Crystal  Space group  System  measured  Theory  Remark  Result
CdHgSTe  P3m1, trigonal  -  -  r2SCAN  -  a 4.414 angstrom; lattice parameter c 14.42 angstrom; ρ 6.453 g/cm^3; mean nearest-neighbor separation 2.651 angstrom; average distance d_avg from Hg to the 4 nearest atoms 2.748 angstrom
sodium iodide  I4/mmm, tetragonal  substitutional Hg on the Na site (Hg_{Na}), -1.2% (001) epitaxial strain, dopant fraction 1/16  -  PBEsol  -  substitution energy 2.87 eV
S6Sn2Zr  -  neutral S monovacancy (V_{S}) (next to 2 Sn and 1 Zr) in a sheet, 27-atom supercell, referenced to the pure elements  -  r2SCAN  -  E_form 1.87 eV
N2NbTi  I41/amd, tetragonal  (001) slab, 10.7 Å thick film  -  r2SCAN  doubtful  work function Φ 2.93 eV
Ge2S5Sc2  P-3m1, trigonal  ultrathin sheet, thickness of 2 layers  -  HSE06  -  theoretical energy band gap 1.41 eV
zinc-blende indium monophosphide  F-43m, cubic  (110) slab, 4.2 Å thick film  electron affinity 4.4 eV ((110) face, derived from the photoelectric threshold)  HSE06@PBE  -  electron affinity 3.36 eV
Ag4Ge2Zr3  P31m, trigonal  neutral Ge monovacancy (V_{Ge}), 27-atom supercell, referenced to the pure elements  -  MACE-MPA-0 (machine-learned potential)  -  E_form 2.51 eV
NaCl-type gadolinium(III) nitride  -  -  volume 15.62 Å³/atom (diffraction)  PET-OMat-S (machine-learned potential)  -  cell volume per atom 15.5 Å^3/atom
GaGeLi  P63mc, hexagonal  (11-20) slab, 4.2 Å thick film  -  PBEsol  -  electron affinity 3.49 eV
BiHfPd  I4mm, tetragonal  neutral Hf-on-Bi antisite (Hf_{Bi}), 27-atom supercell, referenced to the pure elements  -  PBEsol  doubtful: it includes the strain energy of another functional's geometry  E_form -0.11 eV
C3Ge2Si4Sn  P3m1, trigonal  neutral Ge monovacancy (V_{Ge}) (4-fold site), 30-atom supercell  -  RPBE+D3  -  near-Fermi-level density of states (DOS, window half-width ≈ 0.4 eV) 0.153 states/eV per atom
InGa4P5  I-4  -  -  PBE  -  theoretical energy band gap 1.64 eV